| Formula | Space group | System | Theory | Mean atomic volume [Å³ per atom] | measured |
|---|---|---|---|---|---|
| Ti8Ge | #139 | - | r2SCAN | 16.8 | - |
| Sn4GeS4Se6 | #156 | - | r2SCAN+D3(BJ) | 24.2 | - |
| Ag2CdZn3Ga2S8 | #1 | uniaxial strain ε = -3% along [010] | PBEsol | 20.5 | - |
| SrCaMg4O6 | #12 | biaxial ε∥ = +0.5%, (001) plane | PET-MAD-S 1.6 (machine-learned potential) | 11.9 | - |
| Ir3Zn4 | #166 | - | PBEsol | 14.6 | - |
| copper iron sulfide | #82 | - | SevenNet-0 (machine-learned potential) | 18.0 | CuFeS2 (I-42d): volume = 18.22 Å³/atom (diffraction) |
| double perovskite Ba2DySbO6 | - | - | PBEsol | 14.9 | volume = 14.98 Å³/atom (diffraction) |
| Y3Sc2SiTe5 | #12 | biaxial ε∥ = +1.6%, (010) plane | PBEsol | 29.2 | - |
| YPd2Bi | #123 | ordered, space group P4/mmm, 33% unlike pairs | PBEsol | 20.6 | - |
| Mn2Ni4PtPd | #47 | biaxial ε∥ = +1.5%, (001) plane | MACE-MPA-0 (machine-learned potential) | 13.0 | - |
| La5V2O12 | #12 | magnetic ordering: ferromagnetic | r2SCAN | 14.8 | - |
| Hf2Ti4AgSb | #6 | - | HSE06 | 18.5 | - |
| InGa3Al2As2Sb4 | P1 | +2% uniaxial strain along [010] | r2SCAN | 28.1 | - |
| Fe5S6 | #163 | - | PET-OMat-S (machine-learned potential) | 13.2 | - |
| ZnSiSbP | I212121 | - | HSE06 | 23.0 | - |
| VMnIrRh | #47 | - | LDA | 12.5 | - |